DFT results

According to GFN1-xTB (tight binding), Co4GeSi3 in R3 (at 16 GPa) has a frequency of the lowest Γ-point optical mode (negative values denote imaginary frequencies) of 163.5 cm^-1. At the SevenNet-l3i5 (machine-learned potential) level, BaCdN2C2S2Cl2 in Pm shows a Hill shear modulus of 4.63 GPa, an E_Hill of 12.08 GPa, a Poisson's ratio (Voigt–Reuss–Hill average) of 0.303, a polycrystalline P-wave velocity of 2.405 km s⁻¹, a transverse elastic wave velocity in the polycrystal of 1.279 km s⁻¹ and a θD^el of 144.3 K. According to rev-vdW-DF2, Mo2SeTe3 in P3m1 (+1% [11-20] uniaxial strain) has a unit-cell parameter a of 3.478 Å, a c-axis length of 13.77 Å, a volumetric mass density of 7.479 g/cc, a mean nearest-neighbour distance of 2.669 Å, a shortest Se–X distance (X in the first shell) of 2.567 Å and a first-shell Se bond distance (max.) of 2.575 Å. At the PBE level, Cd2InSbO2 in I4/mmm (remark: doubtful: it includes the strain energy of another functional's geometry) shows a ΔHf of -0.55 eV atom⁻¹. According to PBE, VNbN2 in P3m1 (using the TaNbN2 cell parameters) has a mean nearest-neighbour distance of 1.987 Å and a mean bond length between the V site and its 4 nearest neighbours of 1.988 Å. According to r2SCAN, CdSiN2 in R3m ((0001) biaxial strain, ε = -1%) has a volume per atom of 12.0 Å3/atom. According to LDA, Ti4Si3Ge in P2/m (remark: doubtful: it includes the strain energy of another functional's geometry) has a ΔHf of -0.58 eV atom⁻¹. Experimentally, unstrained MgIn (P4/mmm) has a volume of 23.03 Å³/atom (diffraction). At the PET-OMat-S (machine-learned potential) level, MgIn in P4/mmm (+1% biaxial strain in the (110) plane) (remark: doubtful: it relaxed to a cell whose proportions differ from the given one's by over 8%) shows a volume per atom of 23.7 Å3/atom. According to r2SCAN, Zr3Si in P42/n (on the lattice of Ta3Si) has a D(E) averaged from about 0.4 eV below to about 0.4 eV above EF of 0.761 states/eV per atom. According to PBEsol, Nb5P6 in P63/mcm ((0001) biaxial strain, ε = -0.75%) has a computed electronic band gap of 0.00 eV. At the PBEsol level, RhNiAuZn in F-43m shows a volume per atom of 13.5 Å3/atom. According to PBE, an atomically thin sheet of Sn3PbO4 (uniaxial ΔL/L0 = +0.8% along the in-plane direction orthogonal to a shortest lattice vector) has a computed direct band gap of 2.889 eV. At the r2SCAN+rVV10 level, an atomically thin sheet of TiBr2 (+1.2% uniaxial strain along the shortest lattice vector) shows an energy relative to the unstrained structure of 1.131 meV per atom and an in-plane uniaxial stress (+ tensile, − compressive) of 0.846 N/m. According to WC, Li4NCl in R-3m has an electron band mass of 0.42 m_0. At the MACE-MPA-0 (machine-learned potential) level, beta-Y2Si2O7 in C2/m (+1% uniaxial strain along [010]) shows an energy relative to the unstrained structure of 0.420 meV per atom and a tension-positive uniaxial stress of 1.018 GPa. According to PET-MAD-S 1.6+D3(BJ) (machine-learned potential), Cd7S4Se3 in R3m (remark: without LO-TO splitting) has a highest Γ-point phonon frequency of 298 cm^-1.